With mBEEF, we obtain for nickel(II) titanate (NiTiO3) (R32) (ε_biax = -4.5% in the (0001) plane) (remark: not the ground state) a maximum local spin moment of 1.610 μ_B. Measurements on unstrained NiTiO3 (R-3) find an ordered moment of 2.3 μB (for Ni, neutron diffraction). With LDA, we obtain for Ga5NiU (P4/mmm) (remark: not the ground state; doubtful) a maximum local spin moment of 0.446 μ_B. Calculations on CrGeF4 (C2/c) (at 3 GPa) with PBEsol (remark: doubtful: two programs disagree under PBEsol) yield a maximum local spin moment of 3.191 μ_B. With r2SCAN, we obtain for pyrochlore gadolinium stannate (+5.4% shear, axes [110] and [001]) a maximum local spin moment of 6.751 μ_B. Experimentally, unstrained Gd2Sn2O7 (pyrochlore, Fd-3m) has an ordered moment of 6 μB (for Gd, 0.1 K, powder neutron diffraction). Calculations on ErAsO4 (I4_1/a) (in the unit cell of GdAsO4) with PBEsol yield a maximum local spin moment of 2.879 μ_B. With GAM, we obtain for OsCsBr6 (R-3m) (at 1 GPa) a maximum local spin moment of 1.954 μ_B. With r2SCAN, we obtain for NpBr3 (P63/m) (+2.4% biaxial strain in the (0001) plane) a maximum local spin moment of 3.975 μ_B, an E(ε) − E(0) of 2.761 meV atom⁻¹ and a mean in-plane stress σ∥ (positive = tensile) of 0.631 GPa. With HSEsol, we obtain for Al2CoTeO8 (Cmmm) a maximum local spin moment of 0.770 μ_B. Calculations on TaFe (Pm-3m) (spins up-up-down-down) with HSE06 yield a maximum local spin moment of 1.951 μ_B. With B3PW91, we obtain for FeCaOTe (P2_1/m) (ε_biax = -1% in the (001) plane) a maximum local spin moment of 3.485 μ_B. Calculations on KTlInTiCl6 (R3) (+2% biaxial strain in the (11-20) plane) with HSE06 yield a maximum local spin moment of 0.876 μ_B, an E(ε) − E(0) of 0.195 meV atom⁻¹ and a mean in-plane stress σ∥ (positive = tensile) of 0.299 GPa. With HSE06, we obtain for CoCdF5 (Immm) (+3.6% shear, axes [010] and [001]) a maximum local spin moment of 3.338 μ_B, an E(ε) − E(0) of 0.386 meV atom⁻¹ and a shear component of the stress tensor of 0.336 GPa. With HSE06, we obtain for Mn3CdSe2Te2 (R3m) (in the unit cell of CdZn3Se2Te2) a maximum local spin moment of 4.601 μ_B. With TPSSh, we obtain for BaVI4 (P2/m) (spins parallel) a maximum local spin moment of 2.652 μ_B. With LDA+U, we obtain for GdKTe4 (P4/nbm) a maximum local spin moment of 7.106 μ_B. Calculations on nickel molybdate (NiMoO4) (Cmcm) (FM configuration) with r2SCAN yield a maximum local spin moment of 1.645 μ_B. Experimentally, NiMoO4 (C2/m) has an ordered moment of 1.62 μB (for Ni, 1.5 K, neutron powder diffraction). With HSE06, we obtain for AuFeY2 (P4/mmm) (ε_biax = +0.75% in the (001) plane) (remark: doubtful) a maximum local spin moment of 2.750 μ_B. With PBEsol+SOC, we obtain for OsLiCl6 (R-3m) (at 1 GPa) a maximum local spin moment of 1.690 μ_B and a maximum absolute local orbital moment of 0.056 μ_B. Calculations on RuCaO4 (I4_1/amd) (ε_biax = -3% in the (001) plane) with mBEEF yield a maximum local spin moment of 1.040 μ_B. Calculations on FeCdC2O6 (R-3) with PBEsol yield a maximum local spin moment of 3.485 μ_B. With HSE06, we obtain for SnNiTbLi (F-43m) a maximum local spin moment of 5.957 μ_B. Calculations on MnCaBaO4 (I4mm) with MS-PBEl yield a maximum local spin moment of 2.645 μ_B. Calculations on perovskite VScO3 (uniaxially strained by -0.5% along [010]) with r2SCAN yield a maximum local spin moment of 1.590 μ_B, an E(ε) − E(0) of 0.161 meV atom⁻¹ and a σ (uniaxial, tension positive) of -1.021 GPa. With r2SCAN, we obtain for FeO2Br (C2/m) (in the unit cell of FeO2I) a maximum local spin moment of 4.033 μ_B.